DFT results

compound  space group  case  functional  conduction band minimum below the vacuum level [eV]  lab value
2H-WTe₂  -  sheet, 2 layers thick  DFT-LDA  3.89  -
ZnTe  F-43m  (110) surface, 19.7 Å film  HSE06@PBE  3.46  ZnTe (F-43m): electron affinity = 3.53 eV